Calculated properties

Compound & Symmetry & System & expt. & Functional & Theoretical direct gap E$_g$,dir [eV] \\
\hline
CdCl$_2$ (cadmium chloride) & R$\bar{3}$m, no. 166 & ultrathin sheet, 1-layer slab & bulk CdCl2 (R-3m): band gap 6.4 eV (single crystal, near-normal-incidence reflectance) & PBEsol+D3 & 4.007 \\